## Rb2LiAlF6 (Fm-3m)
DFT (r2SCAN) results
volume per atom: 13.2 A^3/atom

## CuSi2O5 (No. 40)
r2SCAN+D4 results
volume per atom: 14.5 A^3/atom

## defect chalcopyrite zinc gallium selenide (No. 82)
rev-vdW-DF2 results
volume per atom: 24.2 A^3/atom

## BaRh4O8 (I4/m)
DFT-PBE results
volume per atom: 11.9 A^3/atom

## Sc2Pt3Si2 (No. 55)
DFT (r2SCAN) results
volume per atom: 16.0 A^3/atom
measured: volume = 15.87 Å³/atom (298 K, diffraction)

## TaCoB (No. 189), non-spin-polarized
DFT-PBE results
volume per atom: 10.9 A^3/atom

## NaBa2TcO6 (No. 225)
DFT (r2SCAN) results
volume per atom: 14.1 A^3/atom

## Hf2Os4Ir2B (No. 123)
DFT (r2SCAN) results
volume per atom: 14.5 A^3/atom

## barium orthotitanate (Ba2TiO4) (No. 139)
r2SCAN+rVV10 results
volume per atom: 15.1 A^3/atom
measured: Ba2TiO4 (P21/c): volume = 17.65 Å³/atom (diffraction)

## Ca4Ni3C5 (No. 12)
DFT (r2SCAN) results
volume per atom: 16.9 A^3/atom

## Ag3PS4 (R3)
r2SCANh results
volume per atom: 21.5 A^3/atom
measured: Ag3PS4 (Pmn21): volume = 21.32 Å³/atom (diffraction)

## DyIr2B2 (No. 70)
DFT-PBE results
volume per atom: 14.7 A^3/atom